[r2SCANh] Ag2Te3Mo3O16 (space group C2), neutral missing oxygen atom (site 3 of 8), periodic cell with 24 atoms: computed highest occupied to lowest unoccupied eigenvalue gap = 1.784 eV, net spin magnetisation per cell = 2 μ_B
[HISS] EuRbS2O8 (space group C2/c): computed highest occupied to lowest unoccupied eigenvalue gap = 4.475 eV, largest on-site spin moment = 5.963 μ_B
[HSE06] Bi2Sb2Te3 (space group R-3m), lead on the bismuth site, substitution level 1/8: computed highest occupied to lowest unoccupied eigenvalue gap = 0.000 eV
[PBEsol+D3(BJ)] Li2B2S5 (space group Cmcm), carbon on the boron site, substitution level 1/8: computed highest occupied to lowest unoccupied eigenvalue gap = 0.447 eV
[HSE06] MgV2HfO6 (space group R3): computed highest occupied to lowest unoccupied eigenvalue gap = 2.313 eV, largest on-site spin moment = 1.667 μ_B
[r2SCAN+D3(BJ)] GaIn6PAs6 (space group Cm), silicon on the arsenic site (site 2 of 6), substitution level 1/18: computed highest occupied to lowest unoccupied eigenvalue gap = 0.000 eV
[r2SCAN] ZnHg5S6 (space group P3m1): computed highest occupied to lowest unoccupied eigenvalue gap = 0.044 eV
[TPSSh] AlIn2PAs2 (space group P3m1), silicon on the arsenic site (site 3 of 4), substitution level 1/16: computed highest occupied to lowest unoccupied eigenvalue gap = 0.000 eV
[r2SCAN-L] Pb3SnSeTe3 (space group R3m), As substituting for Te (site 1 of 3), 1 in 12: computed highest occupied to lowest unoccupied eigenvalue gap = 0.000 eV
[LDA] Al8AsSb7 (space group P3m1), boron on the aluminum site (site 6 of 8), substitution level 1/32: computed highest occupied to lowest unoccupied eigenvalue gap = 0.166 eV
[PBEsol] BaSe3 (space group Cmcm), sulfur on the selenium site (4-fold site), doped with 8.33% sulfur: computed highest occupied to lowest unoccupied eigenvalue gap = 0.066 eV, computed width of the largest electronic gap close to E_F = 0.297 eV [measured: undoped BaSe3 (P-421m): band gap 1.6 eV (powder, optical absorption edge)]
[HSE06] Ni2Pd2TiZrHfAs4 (space group Pm): computed highest occupied to lowest unoccupied eigenvalue gap = 0.000 eV
[HSE06] In8PAs6Sb (space group Cm): computed highest occupied to lowest unoccupied eigenvalue gap = 0.162 eV
[LDA] Y2C3N6 (space group C2/m), selenium on the nitrogen site (site 3 of 3), substitution level 1/18: computed highest occupied to lowest unoccupied eigenvalue gap = 0.353 eV
[PBEsol] GaAl6As6Sb (space group R3m), neutral Sb-on-Al antisite (site 4 of 6), 42-atom cell: computed highest occupied to lowest unoccupied eigenvalue gap = 0.000 eV
[PBE0] Ag2PbMnCl6 (space group R-3), neutral Cl vacancy, 30-atom cell: computed highest occupied to lowest unoccupied eigenvalue gap = 1.687 eV, net spin magnetisation per cell = 14 μ_B, largest on-site spin moment = 4.583 μ_B